Simulation summary

Q: What does DFT (r2SCAN) give for Re3W3Si2B (P-62m, no. 189)?
A: The volume is 13.3 Å3/atom.

Q: What does DFT (r2SCAN) give for Cr2RbPS (I4mm, no. 107)?
A: The volume is 22.4 Å3/atom.

Task: estimate the DFT (PBEsol) result for Rb3(OH)3·2H2O (Pm).
Answer: volume 12.2 Å3/atom

Task: estimate the r2SCAN+U result for CrAgNa3O5 (P21/m, no. 11).
Answer: volume 15.6 Å3/atom

Task: estimate the hybrid DFT (HSE06) result for LiSiON (Cc, no. 9).
Answer: volume 9.8 Å3/atom

Task: estimate the DFT (r2SCAN) result for Lu5Mn6C9 (I-43m).
Answer: volume 12.5 Å3/atom

Q: What does r2SCAN+U+rVV10 give for Ca2MnO5H3 (P-1, no. 2)?
A: The volume is 11.0 Å3/atom.

Task: estimate the DFT (r2SCAN) result for Ni4BaLiAs3 (Cmcm, no. 63) (NM calculation).
Answer: volume 15.9 Å3/atom

Task: estimate the DFT (PBE) result for NaB5C (P4mm, no. 99).
Answer: volume 9.7 Å3/atom

Task: estimate the DFT (PBE) result for KRbIBr (Pmmn, no. 59).
Answer: volume 55.0 Å3/atom

Q: What does DFT (PBE) give for double perovskite LuCa2SbO6?
A: The volume is 13.2 Å3/atom.

Task: estimate the r2SCAN+U result for Ta2MnO6 (P-31m, no. 162).
Answer: volume 12.1 Å3/atom
Measurements on Ta2MnO6 (Pbcn) find a volume of 11.71 Å³/atom (diffraction).